When TaNb3As4 (C2) is calculated with DFT-r2SCAN, the transverse elastic wave velocity in the polycrystal is 3.301 km s⁻¹ and the θD from elastic constants is 420.8 K.
When AgIr2Cd3 (P4/mmm) is calculated with LAK, the electronic density of states near the Fermi level (within about 0.2 eV) is 0.350 states/eV per atom.
We ran vdW-DF3-opt2 on Ru2LaGeSi (I4mm) and found that its electronic density of states near the Fermi level (within about 0.2 eV) is 0.448 states/eV per atom.
In the lab, LaRbO2 (R-3m) shows a volume of 19.82 Å³/atom (diffraction). We ran DFT-PBEsol on LaRbO2 (R-3m) and found that its average volume per atom is 19.3 Å³/atom.
When Pd4TiZrHf6 (I4mm) is calculated with DFT-PBEsol, the formation energy from the elements is -0.50 eV per atom.
When Au2Ca4SbP (P2/m) (lattice parameters set to Ca4Au2AsP values) is calculated with DFT-r2SCAN (remark: without LO-TO splitting), the maximum zone-center phonon frequency (no LO-TO splitting) is 269 cm-1.
We ran PET-MAD-S 1.6 (machine-learned potential) on HfZr2Co3Zn3In3 (Imm2) and found that its lowest zone-center optical phonon frequency (negative if imaginary) is 54.70 cm-1.
We ran PBEsol0 on IrKTe2 (P-3m1) and found that its bulk modulus K is 55 GPa.
We ran SCAN0 on SnInNaO4 (I-4) (lattice parameters set to NaInGeO4 values) and found that its calculated minimum direct band gap is 4.453 eV.
We ran DFT-PBEsol on CdInPS (R3m) (remark: without LO-TO splitting) and found that its maximum zone-center phonon frequency (no LO-TO splitting) is 313 cm-1.
We ran optB88-vdW on CuSe (C2/m) and found that its electronic density of states near the Fermi level (within about 0.4 eV) is 0.420 states/eV per atom and its maximum zone-centre vibrational frequency of the computational cell is 237.4 cm-1.
When CaI2 (R-3m) is calculated with DFT (LDA), the average volume per atom is 37.6 Å³/atom.
When PbOsBe (I4mm) is calculated with MACE-MPA-0 (machine-learned potential), the C44 is 29.42 GPa, the Poisson's ratio (Voigt–Reuss–Hill average) is 0.296, the isotropic aggregate VP is 3.591 km s⁻¹, the transverse elastic wave velocity in the polycrystal is 1.933 km s⁻¹ and the θD from elastic constants is 252.5 K.
When LiTaOsPb (F-43m) is calculated with mBEEF, the hole effective mass (harmonic mean over directions) is 0.470 mₑ.
When TiCu2Ag2Te4 (I-42m) (-1.5% equibiaxial strain in (001)) is calculated with DFT-HSE06, the average volume per atom is 26.7 Å³/atom.
When Cu2CdGeTe4 (I-42m) is calculated with DFT-r2SCAN, the calculated Eg is 0.15 eV.
When Ce2Co2Si3Ge3 (C2) is calculated with SevenNet-l3i5 (machine-learned potential), the bulk modulus K is 114 GPa.
When Al2CuPtTi2 (P-6m2) is calculated with DFT-PBEsol, the formation energy from the elements is -0.61 eV per atom.
When InCsS2 (R-3m) is calculated with DFT-PBEsol (remark: without LO-TO splitting), the maximum zone-center phonon frequency (no LO-TO splitting) is 277 cm-1.
We ran DFT-HSE06 on K2PdClBr3 (Amm2) and found that its calculated Eg is 2.60 eV.
When GaInNa2Se4 (I-4) is calculated with DFT-PBEsol, the average volume per atom is 28.0 Å³/atom.
When 3R-TaS2 (R3m) (-2% uniaxial strain along [0001]) is calculated with HSE06+D3(BJ), the calculated Eg is 0.00 eV.
We ran DFT-PBEsol on PtAgNaBr6 (P312) and found that its average volume per atom is 28.9 Å³/atom.
When cubic BaF2 (Fm-3m) (initial structure: C2/m) is calculated with DFT (LDA), the E − E_fluorite is 0.000 meV/atom.
When Zn2HgMg2Se5 (R3m) (uniaxial [11-20] strain of +3%) is calculated with DFT (LDA), the calculated Eg is 0.31 eV.
When Cd2Zn2SeS3 (C2) is calculated with DFT-PBEsol, the average electron effective mass is 0.12 mₑ.
When YCa2Se3 (C2/m) is calculated with DFT-PBEsol, the average volume per atom is 24.2 Å³/atom.
We ran PET-OMAD-S (machine-learned potential) on Al3P2As (P3m1) (+1.5% uniaxial strain along [1-100], other dimensions held) and found that its E_strained − E_unstrained is 2.119 meV/atom and its uniaxial stress σ (positive in tension) is 2.082 GPa.
We ran DFT-HSE06 on AuPdTi (I4mm) (-1.5% equibiaxial strain in (110)) and found that its lowest zone-center optical phonon frequency (negative if imaginary) is 132.2 cm-1.
We ran DFT-PBEsol on ZrBa6Se5O3 (Fmm2) and found that its average electron effective mass is 0.40 mₑ.
We ran rVV10 on MoZrS3Te (P3m1) and found that its bulk modulus K is 40 GPa.
We ran DFT-PBEsol on MgGeN2 (I-42d) (-3.6% equibiaxial strain in (110)) and found that its E_strained − E_unstrained is 26.19 meV/atom and its average in-plane stress (tensile positive) is -9.647 GPa.